Simulation summary

- CsCdP (P4/nmm, No. 129): PBEsol+D3(BJ) formation energy -0.41 eV per atom
- Cu<sub>2</sub>SnBr<sub>6</sub> (R-3, No. 148): r2SCAN+D3(BJ)-ATM formation energy -0.75 eV per atom
- KLaSnF<sub>6</sub> (P3, No. 143): PBEsol formation energy -3.22 eV per atom
- PtGe (platinum monogermanide) (P4/nmm, No. 129): PBEsol formation energy -0.43 eV per atom [measured: PtGe (Pnma): formation enthalpy -91 kJ/mol (by direct synthesis calorimetry)]
- ordered Zr<sub>0.5</sub>Ti<sub>0.5</sub>Ge<sub>0.5</sub>Si<sub>1.5</sub> (C2, No. 5): PET-OMat-S (machine-learned potential) formation energy -0.49 eV per atom
- Na2InGaS4 (I-4): SCAN (remark: doubtful: it includes the strain energy of another functional's geometry) formation energy -1.11 eV per atom
- LaAuIn<sub>5</sub> (P4/mmm, No. 123): SevenNet-l3i5 (machine-learned potential) formation energy -0.38 eV per atom
- CaPtAl<sub>3</sub> (I4mm, No. 107): PET-OMAD-S (machine-learned potential) formation energy -0.67 eV per atom